Computed values

hexagonal La2O2S, (10-11) facet, 6.2-Å-thick slab by PBE0@PBE -> VBM depth below vacuum 5.8 eV
zirconium titanium oxide ZrTiO4, (001)-oriented film, ~8 Å thick ({001} of the parent tetragonal lattice), outermost O replaced by S by PBEsol -> VBM depth below vacuum 6.8 eV
Ca3In2As4 [Pnnm], (001) surface, 4.3 Å film by PBEsol -> VBM depth below vacuum 4.4 eV
2H-GaSb, (10-10) facet, 7.6-Å-thick slab by revPBE -> VBM depth below vacuum 4.3 eV [experimental value: GaSb (F-43m): ionisation energy = 4.91 eV]
YBi2SbS6 [Cm], sheet, 1 layer by HSE06@PBE (remark: doubtful) -> VBM depth below vacuum 6.3 eV
NaCl-type SrTe, (110) facet, 9.4-Å-thick slab by PW91 -> VBM depth below vacuum 4.3 eV
Cd2ZnSSe2 [I-4m2], (100) surface, 6.3 Å film by LDA -> VBM depth below vacuum 5.7 eV
Li3Zn2SbO6 [#12], (010) facet, 9.2-Å-thick slab by PBE0@PBE -> VBM depth below vacuum 7.5 eV
cesium oxide Cs2O [#166], (11-20) facet, 8.5-Å-thick slab by PBE -> VBM depth below vacuum 2.0 eV
MgSn2GeO4 [#6], two-dimensional crystal, 2 ML by LDA (remark: doubtful) -> VBM depth below vacuum 4.5 eV
AlPO4 [P21], (001) surface, 9.0 Å film by PBE -> VBM depth below vacuum 7.8 eV
rocksalt AgCl [#225], (001) facet, 21.8-Å-thick slab by PBEsol -> VBM depth below vacuum 5.3 eV [experimental value: AgCl (Fm-3m): ionisation energy = 7.55 eV (UPS)]
titanium tin sulfide TiSnS4 [#12], two-dimensional crystal, 1L by r2SCAN+rVV10 -> VBM depth below vacuum 6.6 eV
Bi2Sb2SeS2Te3, two-dimensional crystal by PBE -> VBM depth below vacuum 5.4 eV
manganese platinum selenide MnPtSe4, two-dimensional crystal by r2SCAN -> VBM depth below vacuum 5.6 eV
ordered chalcopyrite ZnSnP2, (110) facet, 4.0-Å-thick slab by PBEsol -> VBM depth below vacuum 5.4 eV [experimental value: ZnSnP2 (I-42d): ionisation energy = 5.2 eV]